Computed values

revPBE predicts that Ti3AlC2 (P63/mmc) has a K_0 of 153 GPa. Measurements on Ti3AlC2 (P63/mmc) find a bulk modulus of 165 GPa (sound velocities).
BEEF-vdW, under hydrostatic pressure predicts that chalcopyrite-type ZnGeP2 has a K_0 of 72 GPa. Experiment gives it a bulk modulus of 79 GPa (energy-dispersive x-ray diffraction in a diamond anvil cell).
vdW-DF2 predicts that cubic SrTiO3 has a K_0 of 160 GPa. Experiment gives it a bulk modulus of 174 GPa.
PBE+D3 gives CeVO4 (I4_1/amd, #141) a K_0 of 111 GPa. Experiment gives CeVO4 (I41/amd) a bulk modulus of 125 GPa (zircon, powder, 300 K, high-pressure synchrotron XRD).
rev-vdW-DF2, Reuss's bound, as under hydrostatic pressure gives paraelectric SbSI (Pnma) a K_0 of 19 GPa.
RPBE predicts that normal spinel MgAl2O4 has a K_0 of 172 GPa. Experimentally, it has a bulk modulus of 197.4 GPa (293 K, resonant sphere technique).
B3LYP gives matlockite-type BaClF (P4/nmm, #129) a K_0 of 41 GPa. When BaClF (P4/nmm) is measured, the bulk modulus is 45 GPa (powder, high-pressure X-ray diffraction).
MS2 gives hexagonal ReB2 a K_0 of 361 GPa. Experimentally, it has a bulk modulus of 383 GPa (hexagonal ReB2 type, 295 K, resonant ultrasound spectroscopy).
PET-MAD, Reuss's bound at 300 K, on a structure that the potential relaxed and DFT didn't predicts that BaMgF4 (Cmc21) has a K_0 of 57 GPa. As measured, it has a bulk modulus of 60.65 GPa (orthorhombic, 293 K, adiabatic, Hill average of measured single-crystal constants, ultrasonic pulse).
PBEsol, Reuss's bound at 300 K, on the crystal relaxed again in that predicts that CsSCN (Pnma, #62) has a K_0 of 8 GPa. Measurements on it find a bulk modulus of 13.2 GPa (adiabatic).
PBE+D3 gives CaMgSi2O6 diopside a K_0 of 110 GPa. As measured, it has a bulk modulus of 113 GPa (diopside, single crystal, isothermal, static compression).
LAK gives zinc-blende InP (F-43m) a K_0 of 67 GPa. When it is measured, the bulk modulus is 73 GPa.